First-principles data

According to r²SCAN, SrAgO2 (space group C2/m) (-1.2% uniaxial strain along [001]) has a maximum distance from Ag to its first-shell neighbors of 2.089 angstrom and an average lateral strain of 0.322 %.
At the AM05 level, triclinic ordered Pt₅Si₀.₅Ge₀.₅ (space group P1̄) shows a calculated band gap of 0.00 eV.
At the HISS level, Sr2TiGeO6 (space group Fm-3m) shows a Debye temperature from elastic wave velocities of 715.8 K.
According to r²SCAN, rhombohedral Rh₂Cu₃ (space group R3̄m) has a volume per atom of 13.4 A^3/atom.
According to GGA-PBEsol, tetragonal Ga₂AlNP₂ (space group I4̄m2) (uniaxial strain ∥ [001]: +1.5%) has a calculated band gap of 0.49 eV.
At the GGA-PBEsol level, monoclinic Sr₂LaYAg₂Se₆ (space group Cm) shows a mean La-site bond distance (CN = 6) of 2.962 angstrom.
According to PBEsol+DMFT, HfMnAu4 (space group C2/m) (+1.5% shear strain between [010] and [100]) has a largest screened d-shell local moment in the paramagnetic phase of 3.932 μB and a largest instantaneous d-shell magnetic moment of 4.014 μB.
According to DFT-LDA, tetragonal AgInSnTe₄ (space group I4̄) has a lowest zone-center optical phonon frequency (negative if imaginary) of 44.31 cm-1.
According to r2SCAN+D3(BJ), tetragonal BeCdSe₂ (space group P4̄m2) has a volume per atom of 22.1 A^3/atom.
According to r2SCAN+SOC, orthorhombic RbCsNa₂SeS (space group Imm2) has a volume per atom of 30.8 A^3/atom.
According to HSE, orthorhombic SrMgAgAl₂ (space group Imm2) has an average DOS within approximately ±0.2 eV of the Fermi level of 0.408 states/eV per atom.
At the HSE level, tetragonal CuAlCl₄ (space group I4̄) shows a calculated band gap of 4.64 eV. As measured, CuAlCl4 (P-42c) has an optical gap of 4.39 eV (powder, diffuse reflectance).
According to HSE, tetragonal Mg₄LaAg (space group P4/mmm) (remark: without LO-TO splitting) has an ω_max(Γ) of 240 cm-1.
According to r²SCAN, tetragonal GaAl₂P₃ (space group I4̄m2) has a lowest zone-center optical phonon frequency (negative if imaginary) of 104.3 cm-1, an average κL at 300 K of 46.91 W m-1 K-1, a lattice contribution to the thermal conductivity normal to the c axis at 300 K of 52.99 W m-1 K-1 and an orientation-averaged phonon thermal conductivity at 300 K for isotopically pure material of 48.05 W m-1 K-1.
According to GGA-PBEsol, tetragonal LaCdO₂Br (space group I4mm) has a highest Γ-point phonon frequency of the simulation cell of 547.3 cm-1.
At the B3PW91 level, tetragonal Ga₂AlBN₄ (space group P4̄2m) shows a calculated band gap of 4.65 eV.
At the GGA-PBEsol level, cubic Sc₆Ga₂C (space group Fm3̄m) (remark: doubtful: the average over energy may be far from the value at the Fermi level itself, and can even change the other way) shows an average DOS within approximately ±0.2 eV of the Fermi level of 0.776 states/eV per atom.
At the HSE level, orthorhombic CuGaSeS (space group I2₁2₁2₁) shows a volume per atom of 20.5 A^3/atom.
At the HSE level, NiAlGe (space group F-43m) (at 8 GPa) (remark: without LO-TO splitting) shows an ω_max(Γ) of 321 cm-1.
At the rVV10 level, monoclinic SbSI (space group C2/m) shows a calculated direct gap Eg,dir of 1.238 eV. When SbSI (phase not stated) is measured, the smallest direct gap is 2.03 eV (thermoabsorption).
According to PBEsol+D3(BJ), triclinic In₄AlGaAs₄Sb₂ (space group P1) (remark: doubtful: it includes the strain energy of another functional's geometry) has a formation enthalpy of -0.11 eV per atom.
At the rVV10 level, trigonal NbBrCl (space group P3m1) (with the lattice vectors of VBrCl) (remark: doubtful: a missing or small moment may come from starting with too little spin, or none; without LO-TO splitting) shows an ω_max(Γ) of 243 cm-1.
At the PBEsol+SOC level, monoclinic VH₄O₂Br₂ (space group C2/m) (remark: not the ground state) shows a largest local magnetic moment (spin contribution) of 2.608 μB and a maximum magnitude of the site-projected orbital moment of 0.014 μB.
At the PET-OMat-S (machine-learned potential) level, monoclinic Si (space group C2/m) (at 2 GPa) shows an average κL at 300 K of 56.55 W m-1 K-1 and an orientation-averaged phonon thermal conductivity at 300 K for isotopically pure material of 58.46 W m-1 K-1. As measured, Si (cubic, Fd-3m) at ambient pressure has a thermal conductivity of 1.56 W/(cm K), or 156 W/(m K).
According to r²SCAN, tetragonal TiCuSiP (space group P4/nmm) (with the lattice vectors of ZrCuSiP) has an average DOS within approximately ±0.2 eV of the Fermi level of 0.245 states/eV per atom.
At the r²SCAN level, orthorhombic SrO₂ (space group Cmcm) (-1% biaxial strain parallel to (001)) shows a volume per atom of 17.1 A^3/atom. As measured, unstrained SrO2 (I4/mmm) has a volume of 13.76 Å³/atom (diffraction).
According to r²SCAN, Sr2Rh (space group Fm-3m) has a volume per atom of 32.3 A^3/atom.
According to GGA-PBEsol, trigonal Al₂WO₆ (space group P3̄1m) (-1.2% biaxial strain parallel to (0001)) has a volume per atom of 9.2 A^3/atom.
At the BEEF-vdW level, 1T-CrSe₂ shows an average DOS within approximately ±0.4 eV of the Fermi level of 0.604 states/eV per atom, a spin polarization near EF of 65.45 % and a largest local magnetic moment (spin contribution) of 2.603 μB.
According to r2SCAN+D3(BJ), tetragonal BaMgBiF (space group P4/nmm) (+2% biaxial strain parallel to (001)) has an ε(0) of 15.8.
At the r²SCAN level, hexagonal WH (space group P6₃/mmc) shows an average DOS within approximately ±0.2 eV of the Fermi level of 0.318 states/eV per atom and an average Fermi velocity of 5.033 10⁵ m/s.
According to HSE, tetragonal Au₂CdSiS₄ (space group I4̄2m) has a volume per atom of 22.0 A^3/atom.